{"formula": "orthorhombic perovskite magnesium titanate", "sg": "Pnma, #62", "xc": "HSE06", "theoretical energy gap [eV]": 3.99, "experiment": "MgTiO3 (geikielite, R-3): band gap 3.7 eV"}
{"formula": "Nb2Ta", "sg": "P4/mmm, #123", "xc": "optB88-vdW", "theoretical energy gap [eV]": 0.00}
{"formula": "GeSi5", "sg": "Imm2, #44", "case": "+3% strain along the [001] axis, no transverse cell relaxation", "xc": "rMGGAC", "theoretical energy gap [eV]": 0.97}
{"formula": "MgRh5", "sg": "R32", "case": "+1.2% biaxial strain in the (0001) plane", "xc": "HSE06", "theoretical energy gap [eV]": 0.00}
{"formula": "RhCu", "sg": "P4/mmm", "xc": "r²SCAN", "theoretical energy gap [eV]": 0.00}
{"formula": "GeW3", "sg": "P4/mmm, #123", "xc": "HISS", "theoretical energy gap [eV]": 0.00}
{"formula": "ordered WSe1.25Te0.75", "sg": "P3m1, #156", "case": "+1% strain applied along the [1-100] axis", "xc": "HSE06", "theoretical energy gap [eV]": 0.79}
{"formula": "barium zinc tungstate", "sg": "I4/mmm, #139", "case": "at the lattice parameters of Sr2ZnWO6", "xc": "HSE06", "theoretical energy gap [eV]": 4.48}
{"formula": "GaAlN2", "sg": "Cm", "xc": "GW (G₀W₀@PBEsol)", "theoretical energy gap [eV]": 4.35}
{"formula": "gallium vanadate", "sg": "Fd-3m, #227", "xc": "evGW@r2SCAN", "theoretical energy gap [eV]": 5.97}
{"formula": "wurtzite silicon carbide", "case": "[11-20], [1-100] shear strain component = +2.25%", "xc": "HSE06", "theoretical energy gap [eV]": 3.06, "experiment": "unstrained SiC (P63mc): band gap 3.33 eV (optical)"}
{"formula": "vanadium diphosphide", "sg": "C2/m, #12", "xc": "BEEF-vdW", "theoretical energy gap [eV]": 0.00}